Ga4Cu2PdCa in R-3m, no. 166
functional: r2SCAN
ρλ figure of merit along the worst transport axis: 112 ×10⁻¹⁶ Ω m²

AlIr2Sc in P4/mmm, no. 123
functional: r2SCAN
interband imaginary permittivity ε″ at 0.5 eV: 25
interband imaginary permittivity ε″ at 0.75 eV: 32
interband imaginary permittivity ε″ at 1 eV: 40
interband imaginary permittivity ε″ at 1.25 eV: 28
interband imaginary permittivity ε″ at 1.5 eV: 24
interband imaginary permittivity ε″ at 2 eV: 23

Cu2Au8Zn in C2/m
functional: r2SCAN
minimum Cu–Au interatomic distance: 2.67 Å
minimum Au–Zn interatomic distance: 2.71 Å

BiSnZr6 in Pm-3, no. 200
functional: r2SCAN
spectral position of the reflectivity minimum: 480 nm
dip reflectance: 43 %

YV6Sn4 in R-3m
functional: r2SCAN
minimum V–V interatomic distance: 2.53 Å
minimum V–Sn interatomic distance: 2.75 Å
minimum Y–Sn interatomic distance: 2.91 Å

C7H4N2F2 in P-1, no. 2
functional: r2SCAN+rVV10
electron effective mass m_e* at 5° from c: 4.6 m_0
electron effective mass along a direction 31° from [110]: 9.6 m_0
electron effective mass along a direction 8° from [1−10]: 24 m_0

RuMnCrSb in F-43m, no. 216
functional: r2SCAN
d ln M/d ln V: 1.34
K: 122 GPa

RhScSr2O5 in Cmc2_1, no. 36
functional: r2SCAN
formation enthalpy: -2.65 eV per atom

Mo4PaO12 in I4/mmm, no. 139
functional: r2SCAN+U
modulus of the Pa atomic spin moment with SO coupling: 0.15 Bohr magnetons
modulus of the Mo atomic spin moment with SO coupling: 0.74 Bohr magnetons
total spin moment (SOC included): 4.98 μB per formula unit

Cr4CuSe8 in F-43m, no. 216
functional: HSE06
calculated bandgap: 0.00 eV

SiCl2 in Pnma
functional: r2SCAN+rVV10
atomic volume: 27.2 Å³/atom
experiment: SiCl2 (C2/c): volume 30.35 Å³/atom (293 K, diffraction)

BeCdO2 in Pna2_1, no. 33
functional: HSE06
calculated bandgap: 2.90 eV